First-principles data

When CdCuO4Pb2 (space group P4/mmm, no. 123) (pressure: 1.5 GPa) is calculated with PBE, the volumetric strain is -2.163 %.
We ran r2SCAN on AlAsBiP (space group Pmm2, no. 25) (using the InAlPAs cell parameters) and found that its D(E) averaged from about 0.2 eV below to about 0.2 eV above E_F is 0.165 states/eV per atom and its Fermi velocity averaged over the Fermi surface is 6.318 10⁵ m/s.
When HfO6SiSn (space group P2, no. 3) (uniaxial strain ε = +3% along [010]) is calculated with HSE06@PBE, the calculated electronic band gap is 5.3 eV.
When AuW (space group Pm-3m, no. 221) is calculated with PBEsol, the D(E) averaged from about 0.2 eV below to about 0.2 eV above E_F is 1.259 states/eV per atom and the Fermi velocity averaged over the Fermi surface is 3.607 10⁵ m/s.
We ran r2SCAN on TaNbN2 (space group Pmm2) (Pmm2 order with 50% unlike pairs) (remark: doubtful: it includes the strain energy of another functional's geometry) and found that its total energy with respect to the Pmm2 configuration with 17% unlike-atom pairs is -2.673 meV atom⁻¹.
We ran PBE on B2 BrCs and found that its average volume per atom is 40 Å^3/atom.
When Mg6ZnS7 (space group R-3m) (+2% uniaxial strain along [0001]) is calculated with PBEsol+D3(BJ), the electron effective mass m* is 0.40 m_e.
When CHg2Mn6N (space group P4/mmm, no. 123) is calculated with PBE, the magnetic moment per atom is 1.9 μB per atom.
Experimentally, unstrained Li2MnO3 (C2/m) has a volume of 8.24 Å³/atom (diffraction). When monoclinic Li2MnO3 (uniaxial strain ε = -1.5% along [100]) is calculated with PBEsol (remark: not the ground state), the average volume per atom is 8 Å^3/atom.
In experiments on unstrained Ti0.5Zr0.5O2 (alloy, Pbcn), the band gap is 3.65 eV (diffuse reflectance at room temperature). When ordered Ti0.5Zr0.5O2 (space group Pmmn, no. 59) (using the HfZrO4 cell parameters) is calculated with GW (G0W0 from PBEsol), the calculated minimum direct band gap is 3.591 eV.
Experimentally, MnAs (P63/mmc) has a saturation moment per atom of 1.7 μB (NiAs type). When MnAs (space group P63/mmc) is calculated with r2SCAN, the magnetic moment per atom is 1.5 μB per atom.
We ran MACE-MPA-0 (machine-learned potential) on C2ErNb (space group R-3m, no. 166) and found that its incompressibility is 228 GPa.
When CaTi2CrO7 (space group P21/m) is calculated with PBE+U, the a is 6.617 Å, the b is 3.714 Å, the c is 10.86 Å and the lattice angle β of the conventional cell is 98.10 degrees.
When IrSb3 (space group Im-3, no. 204) (uniaxial strain ε = -1.6% along [111]) is calculated with r2SCAN, the calculated minimum direct band gap is 0.358 eV.
When AsSn (space group Fm-3m, no. 225) (using the SnSb cell parameters) is calculated with r2SCAN, the incompressibility is 24 GPa.
When Al2AsBi (space group R3m) is calculated with PET-OMAD-S (machine-learned potential), the average volume per atom is 27 Å^3/atom.